First-principles data

SrTiSb (space group I4/mmm) was studied in HSE06 (remark: without LO-TO splitting), where its highest optical phonon frequency at Γ equals 230 cm-1.
AlInO6W (space group P312) (under biaxial strain of +1% in the (10-10) plane) was studied in r2SCAN (remark: without LO-TO splitting), where its highest optical phonon frequency at Γ equals 836 cm-1.
Ti2Ru (space group P-3m1) was studied in r2SCAN (remark: without LO-TO splitting), where its highest optical phonon frequency at Γ equals 306 cm-1.
LiBC4P4 (space group P-43m) was studied in r2SCAN (remark: without LO-TO splitting), where its highest optical phonon frequency at Γ equals 1502 cm-1.
In experiments on unstrained AgInO2 (3-layer polytype, R-3m), the highest zone-centre phonon is 614 cm⁻¹ (powder, Raman). Within r2SCAN, delafossite AgInO2 (space group R-3m) (+2.4% uniaxial strain along [1-100], other dimensions held) (remark: without LO-TO splitting) is found to have a highest optical phonon frequency at Γ of 596 cm-1.
Al$_5$N$_2$P$_2$As (space group No. 160) was studied in r2SCAN (remark: without LO-TO splitting), where its highest optical phonon frequency at Γ equals 725 cm-1.
ZrIn$_2$ZnN$_4$ (space group No. 82) (using the ZnSc$_2$ZrN$_4$ cell parameters) was studied in r2SCAN (remark: without LO-TO splitting), where its highest optical phonon frequency at Γ equals 708 cm-1.
HgNa$_2$SiTe$_4$ (space group No. 121) was studied in PBEsol (remark: without LO-TO splitting), where its highest optical phonon frequency at Γ equals 366 cm-1.
As$_2$SSe$_2$ (space group No. 166) was studied in r²SCAN+D3(BJ) (remark: without LO-TO splitting), where its highest optical phonon frequency at Γ equals 270 cm-1.
AgSn2 (space group Fm-3m) (-0.8% biaxial strain in the (111) plane) was studied in vdW-DF (remark: without LO-TO splitting), where its highest optical phonon frequency at Γ equals 110 cm-1.
GaRbC$_2$O$_6$ (space group No. 148) was studied in r2SCAN (remark: without LO-TO splitting), where its highest optical phonon frequency at Γ equals 1420 cm-1.
Within r2SCAN, TlGaMgSe$_2$Te$_2$ (space group No. 5) (remark: without LO-TO splitting) is found to have a highest optical phonon frequency at Γ of 258 cm-1.